r2SCAN predicts that orthorhombic ScMnCo (Imma) has a magnetization M of 1.22 μB/atom.
r2SCAN gives cubic Th3Ni3P4 (I-43d) a magnetization M of 0.00 μB/atom.
r2SCAN predicts that tetragonal Mn4CuAl3 (I4/mmm) has a ρ_calc of 5.64 g/cm^3, a crystal binding energy relative to isolated atoms of 3.66 eV per atom and a Fermi-level density of states of 0.565 per eV per atom.
r2SCAN gives rhombohedral K2CuIO6 (R3) an atomic volume of 14.5 Å³ per atom.
PBE predicts that cubic MgZrAu2 (Fm-3m) has a compression modulus of 116 GPa.
r2SCAN predicts that Ba2CuO2F2 (I4/mmm) has an atomic volume of 16.8 Å³ per atom.
r²SCAN+U+rVV10 predicts that cubic Na6VBr8 (Fm-3m) (remark: the magnetic order is undecided) has a largest atomic magnetic moment of 2.62 Bohr magnetons, a magnetisation μ0M of 0.09 T and an energy by which FM order is favored over the best competing order of 0.0 meV per magnetic atom.
PBE predicts that orthorhombic RbMn4S4Cl (Cmmm) has an atomic volume of 26.8 Å³ per atom.
r2SCAN predicts that CuFeO(PO4) (C2/c) has a maximum altermagnetic spin splitting of 0.33 eV, a mean altermagnetic spin-splitting energy ⟨ΔE⟩ of 0.067 eV and an E(lowest non-altermagnetic order) − E(lowest altermagnetic order) of 22.5 meV per magnetic atom.
r2SCAN predicts that tetragonal KLiHfF6 (P4/nmm) has a ρ_calc of 4.19 g/cm^3, an energy relative to the most stable decomposition products of 24 meV atom⁻¹ and a crystal binding energy relative to isolated atoms of 5.25 eV per atom.
r²SCAN+D4 predicts that rhombohedral (Br2)(NH3)2 (R-3m) has a heat of formation of -0.31 eV per atom. In the lab, (Br2)(NH3)2 (solid) shows a formation enthalpy of -64.8 kcal/mol, or -0.281 eV/atom (298 K).
r2SCAN gives CeOF2 (P21/c) an atomic volume of 12.8 Å³ per atom.
PBE predicts that orthorhombic Eu(OH)2 (Pnma) has a largest atomic magnetic moment of 6.66 Bohr magnetons, a magnetisation μ0M of 1.36 T, a Fermi-level spin polarization magnitude of 92 % and an energy by which FM order is favored over the best competing order of 3 meV per magnetic atom.
r2SCAN predicts that CsMgCo2O6 (P-1) has an atomic volume of 14.8 Å³ per atom.
HSE06 predicts that orthorhombic CdSnSBr2 (Cmcm) has a calculated minimum direct band gap of 3.08 eV.
r2SCAN gives CrO(OH) (Pnma) an atomic volume of 8.1 Å³ per atom. Measurements on CrO(OH) (Pmn21) find a volume of 7.70 Å³/atom (diffraction).